Task: estimate the SevenNet-l3i5 (machine-learned potential) result for Mn₆Al₂GaB₆ (space group C2/m).
Answer: bulk modulus B 235 GPa

Task: estimate the PET-MAD-S 1.6 (machine-learned potential) result for Ba₃Ag₂Au₂In₂ (space group Cm).
Answer: bulk modulus B 39 GPa

Task: estimate the DFT-PBEsol result for LuFeNO (space group P4/mmm).
Answer: bulk modulus B 175 GPa

Q: What does SevenNet-0 (machine-learned potential) give for Nb₅Ru₆Pt (space group Immm)?
A: The bulk modulus B is 217 GPa.

Q: What does DFT-PBEsol give for RuSnSe (space group P21/c)?
A: The bulk modulus B is 116 GPa.

Q: What does DFT-HSE06 give for Ta₄Re₃Ir (space group Pmmm)?
A: The bulk modulus B is 304 GPa.

Task: estimate the DFT-PBEsol result for ordered PbS₀.₆Te₀.₄ (space group R-3m).
Answer: bulk modulus B 53 GPa

Task: estimate the PET-OMat-S (machine-learned potential) result for CrRu3Pt2 (space group Pm).
Answer: bulk modulus B 276 GPa

Q: What does PET-OMat-S (machine-learned potential) give for NbMoCo5Pt (space group P1)?
A: The bulk modulus B is 225 GPa.

Q: What does DFT-r2SCAN give for La₂PTe (space group Pmmn)?
A: The bulk modulus B is 65 GPa.

Task: estimate the DFT-r2SCAN result for Hf₃Ru₂Ga (space group P4/mmm).
Answer: bulk modulus B 170 GPa

Q: What does DFT-r2SCAN give for MoRu₃ (space group P6₃/mmc)?
A: The bulk modulus B is 320 GPa.

Task: estimate the PET-OMat-S (machine-learned potential) result for Ir₃Ni (space group Pmmm).
Answer: bulk modulus B 302 GPa

Task: estimate the PET-OMat-S (machine-learned potential) result for RuPd₇Pt (space group Imm2).
Answer: bulk modulus B 165 GPa

Task: estimate the SevenNet-l3i5 (machine-learned potential) result for Mg₆Sn₂O (space group P-3m1).
Answer: bulk modulus B 65 GPa

Task: estimate the DFT-PBEsol result for Ti₂Rh₃Cu (space group P-3m1).
Answer: bulk modulus B 219 GPa

Q: What does r2SCAN+rVV10 give for Mg₂MnI₆ (space group P-31m)?
A: The bulk modulus B is 19 GPa.

Q: What does PET-OMat-S (machine-learned potential) give for ordered Ga₀.₈Al₀.₂P₀.₆Sb₀.₄ (space group Cm)?
A: The bulk modulus B is 60 GPa.

Q: What does DFT-PBEsol give for Ca4Bi2AsPO12 (space group Cm)?
A: The bulk modulus B is 70 GPa.

Task: estimate the DFT-r2SCAN result for AgCuGa₂TeSe₃ (space group P1).
Answer: bulk modulus B 59 GPa

Measurements on InP (F-43m) find a bulk modulus of 71 GPa (from measured elastic constants).
Task: estimate the DFT-PBEsol result for WZ InP.
Answer: bulk modulus B 67 GPa

Task: estimate the DFT-PBEsol result for Fe2NiAs (space group I4/mmm).
Answer: bulk modulus B 152 GPa

Task: estimate the DFT-HSE06 result for TaV2Ni6Zn3 (space group Cmmm).
Answer: bulk modulus B 184 GPa

Task: estimate the MACE-MPA-0 (machine-learned potential) result for L12 Fe3Ni (space group Pm-3m).
Answer: bulk modulus B 131 GPa

Q: What does DFT-PBEsol give for ordered Hf₀.₅Zr₀.₅Zn₂ (space group Immm)?
A: The bulk modulus B is 120 GPa.

Q: What does DFT-HSE06 give for Rb3K2CuAsP (space group R3m)?
A: The bulk modulus B is 19 GPa.

Task: estimate the DFT-PBEsol result for Co₄NiCu (space group P3m1).
Answer: bulk modulus B 224 GPa

Q: What does DFT-PBEsol give for MgPtO₃ (space group R3c)?
A: The bulk modulus B is 199 GPa.

Q: What does MACE-MPA-0 (machine-learned potential) give for Ir7Rh3 (space group C2/m)?
A: The bulk modulus B is 398 GPa.

Task: estimate the DFT-PBEsol result for NiAgCu₂ (space group R3m).
Answer: bulk modulus B 164 GPa

Q: What does DFT-PBEsol give for ordered Si₁.₅Ge₀.₅C (space group Cmc2₁)?
A: The bulk modulus B is 157 GPa.

Task: estimate the DFT-PBEsol result for In2Al4P3Sb3 (space group P3m1).
Answer: bulk modulus B 58 GPa